Simulation summary

BaTb2NiO5 (Immm) by r2SCAN+rVV10 (remark: 4f moments left out) → net magnetic moment μ 0.00 μB/atom
GeO2 (I41/amd) by hybrid DFT (HSE06) → calculated energy gap 4.57 eV [measured: GeO2 (rutile, P42/mnm): band gap = 4.68 eV]
RbAlF4 (P4/mmm) by hybrid DFT (HSE06) → atomic volume 14.3 Å³ per atom [measured: volume = 14.07 Å³/atom (diffraction)]
BiMnTaO6 (P312) by DFT (r2SCAN) → net magnetic moment μ 0.00 μB/atom